InGaSSe, freestanding sheet, uniaxially strained in-plane by +4.8%, normal to a shortest lattice vector
functional: vdW-DF-cx
remark: doubtful
valence band maximum below the vacuum level: 6.19 eV

Pt2GeSi (space group #11)
functional: PET-OMat-S (machine-learned potential)
V/N: 16.1 Å³ per atom

Ga4Te2SeS, freestanding sheet
functional: GGA-PBE
remark: doubtful
conduction band minimum below the vacuum level: 3.98 eV

HfZr3Se8 (space group #12)
functional: r²SCAN
crystal density: 5.750 g cm⁻³
mean nearest-neighbour distance: 2.678 Å
length of lattice vector a: 16.27 Å
lattice parameter b: 3.859 Å
length of lattice vector c: 12.16 Å
interaxial angle β in the conventional cell: 124.9 °

TiSi2O6 (space group #21), sheared by +4.5% between the [001] and [100] axes
functional: HSE
calculated band gap: 5.82 eV

wurtzite CdSe (space group P63mc)
functional: GGA-PBEsol
G_VRH: 15.16 GPa
E_Hill: 41.50 GPa
C11: 74.16 GPa
C12: 45.25 GPa
C13: 38.23 GPa
measured: shear modulus 15.3 GPa, Young's modulus 42 GPa, C11 74.1 GPa, C12 46.1 GPa (wurtzite), C13 38.9 GPa

NaCl-type CsF, P = 3 GPa
functional: DFT-LDA
effective mass of electrons: 0.91 m_0

Al4P3As (space group #8)
functional: PET-OMat-S (machine-learned potential)
remark: without LO-TO splitting
highest Γ-point phonon frequency: 423 cm-1

Ag3Cu3Sn2 (space group R3m)
functional: PET-OMat-S (machine-learned potential)
remark: without LO-TO splitting
highest Γ-point phonon frequency: 158 cm-1

Mo3TiN4 (space group #166)
functional: GGA-PBEsol
E_form: -0.74 eV atom⁻¹

2H-WSe2
functional: HSE06@PBE
calculated band gap: 1.39 eV
measured: band gap 1.2 eV (layer-type)

BaSrTi2O6 (space group #38), (001) biaxial strain, ε = -3%
functional: GGA-PBE
length of lattice vector a: 3.837 Å
lattice parameter b: 7.677 Å
length of lattice vector c: 9.164 Å
crystal density: 5.125 g cm⁻³
mean nearest-neighbour distance: 2.024 Å
shortest Ba nearest-neighbour distance: 2.687 Å

Cd3Hg2Zn2Te7 (space group R3m), +1.5% biaxial strain in the (0001) plane
functional: GGA-PBE
energy relative to the unstrained structure: 2.947 meV per atom
average in-plane normal stress (+ tensile, − compressive): 0.972 GPa

Ru2Co2Ni (space group #160), lattice fixed to that of Fe2Co2Ni
functional: GGA-PBEsol
mean nearest-neighbour distance: 2.416 Å
average of the 12 shortest interatomic distances from the Ru site: 2.515 Å

hexagonal-diamond Ge (space group #194), (10-10) in-plane biaxial strain of -2.4%, no out-of-plane cell relaxation
functional: GFN1-xTB (tight binding)
energy relative to the unstrained structure: 15.32 meV per atom
average in-plane normal stress (+ tensile, − compressive): -4.410 GPa

NiFeCr4S8 (space group #216)
functional: MACE-MPA-0 (machine-learned potential)
remark: not the ground state
E_form: -0.60 eV atom⁻¹

Hf4C3N (space group R-3m), +2.4% biaxial strain in the (11-20) plane
functional: PET-OMat-S (machine-learned potential)
energy relative to the unstrained structure: 22.41 meV per atom
average in-plane normal stress (+ tensile, − compressive): 11.66 GPa

VMnNiSi (space group #119), P = 16 GPa
functional: GGA-PBE
V/N: 10.8 Å³ per atom

BaHfNi4Al6 (space group #191)
functional: SevenNet-0 (machine-learned potential)
V/N: 16.3 Å³ per atom

ScGaAl2O6 (space group #164), lattice fixed to that of ScInAl2O6
functional: HSE
calculated minimum direct band gap: 4.224 eV

YGa2AlN4 (space group Pm), +0.8% uniaxial strain along [100]
functional: HSE06@PBE
calculated minimum direct band gap: 3.098 eV

cubic PbTiO3 (space group Pm-3m)
functional: GW (G₀W₀@PBE)
calculated minimum direct band gap: 2.838 eV

Ag2PdAl (space group #216)
functional: PET-MAD-S 1.6 (machine-learned potential)
V/N: 15.9 Å³ per atom

SnSi3C4 (space group #156)
functional: GGA-PBE
compression modulus: 182 GPa